## orthorhombic Pt2Zn (space group Pnma)
DFT-r2SCAN results
mean atomic volume: 14.6 Å3/atom

## monoclinic Ba4Pd4Si3 (space group C2/c)
DFT-r2SCAN results
mean atomic volume: 26.3 Å3/atom

## rhombohedral Mg2InPaO6 (space group R3)
DFT-r2SCAN results
mean atomic volume: 12.2 Å3/atom

## monoclinic Sr6Mn2RuO12 (space group C2/m)
r2SCAN+U results
mean atomic volume: 13.4 Å3/atom

## orthorhombic BaPd5Ga2 (space group Immm)
DFT-r2SCAN results
mean atomic volume: 18.5 Å3/atom

## SrAg2Zn3 (space group P6/mmm)
DFT-r2SCAN results
mean atomic volume: 19.6 Å3/atom

## rhombohedral Ag2Hf3OF12 (space group R-3m)
DFT-r2SCAN results
mean atomic volume: 12.5 Å3/atom

## Cr3B7O13I boracite
r2SCAN+U results
mean atomic volume: 9.4 Å3/atom
measured: volume 9.49 Å³/atom (diffraction)

## tetragonal CaRhZnGe2 (space group I-4m2)
DFT-r2SCAN results
mean atomic volume: 18.1 Å3/atom

## RuCuGa2 (space group P4/mmm)
DFT-r2SCAN results
mean atomic volume: 13.4 Å3/atom

## tetragonal RbCaBr2F (space group P4/mmm)
r2SCAN+rVV10 results
mean atomic volume: 28.8 Å3/atom

## monoclinic Sn3O(PO4)3 (space group P21/m)
DFT-r2SCAN results
mean atomic volume: 14.3 Å3/atom